Calculated properties

| Compound | Symmetry | Method | Valence-band-to-4f charge-transfer energy [eV] | Rare-earth valence (Hubbard-I) |
|---|---|---|---|---|
| EuMo₂NaO₈ | I4̄m2 | the Hubbard-I limit (on PBEsol, with multiplets scaled to measurement) | 3.4 | 3 |